Calculated properties

monoclinic Sn2Ge5Se2Te5 (Cm, no. 8), S_Se defect (next to 6 Ge), site fraction 1/6; WC; theoretical widest gap near the Fermi level 0.351 eV; theoretical gap between filled and empty levels 0.351 eV
chalcopyrite zinc silicon nitride; r²SCAN+D4; theoretical widest gap near the Fermi level 3.809 eV; theoretical gap between filled and empty levels 3.809 eV
trigonal ScInN2 (P3m1, no. 156), Y_Sc defect (site 2 of 2), site fraction 1/8; r²SCAN+D3(BJ)-ATM; theoretical widest gap near the Fermi level 1.538 eV; theoretical gap between filled and empty levels 1.538 eV
Sr2H3B5O11 (C2); DSH; theoretical widest gap near the Fermi level 9.803 eV; theoretical gap between filled and empty levels 9.803 eV
rhombohedral TlTaF6 (R-3, no. 148), neutral V_Tl defect, 32-atom host supercell; N12; theoretical widest gap near the Fermi level 3.925 eV; theoretical gap between filled and empty levels 0.000 eV
rhombohedral Na2YInI6 (R3, no. 146), Mn_Na defect (site 2 of 2), site fraction 1/6; r2SCAN; theoretical widest gap near the Fermi level 1.593 eV; theoretical gap between filled and empty levels 1.010 eV
tetragonal hafnium zirconate (HfZrO4) (I4_1md, no. 109), neutral Cu_i defect, 24-atom host supercell; HSE06; theoretical widest gap near the Fermi level 3.404 eV; theoretical gap between filled and empty levels 0.915 eV; net spin moment of the cell 1 μB; largest spin moment on one atom 0.135 μB
CaGeO3 (R-3); HSE06; theoretical widest gap near the Fermi level 5.726 eV; theoretical gap between filled and empty levels 5.726 eV
Li2TiTeO6 (R3), Pb substituting for Li (3-fold site), 1 in 8; HSE06; theoretical widest gap near the Fermi level 1.905 eV; theoretical gap between filled and empty levels 0.000 eV [measured: undoped Li2TiTeO6 (Pnn2): band gap 3.67 eV]
RbKMg2H6 (P4/mmm), Cs substituting for K, 1 in 4; DD-r²SCANH; theoretical widest gap near the Fermi level 4.674 eV; theoretical gap between filled and empty levels 4.674 eV
trigonal HfSnS4 (P-3m1, no. 164), Al_Sn defect, doped with 16.7% aluminum; HSE06+D3(BJ); theoretical widest gap near the Fermi level 1.368 eV; theoretical gap between filled and empty levels 0.000 eV
hexagonal lanthanum(III) fluoride (LaF3) (P6_3/m, no. 176); CAM-B3LYP; theoretical widest gap near the Fermi level 13.03 eV; theoretical gap between filled and empty levels 13.03 eV [measured: LaF3 (P-3c1): optical gap 10.1 eV (295 K, synchrotron VUV absorption edge)]